CHGNet 0.3.0 (machine-learned potential) gives Cu [Fm-3m] (+1.6% uniaxial strain along [111]) an atomic volume of 11.9 Å³/atom. As measured, unstrained Cu (Fm-3m) has a volume of 11.58 Å³/atom (diffraction).
rev-vdW-DF2 gives PbSnSSe [R3m, no. 160] an atomic volume of 34.2 Å³/atom.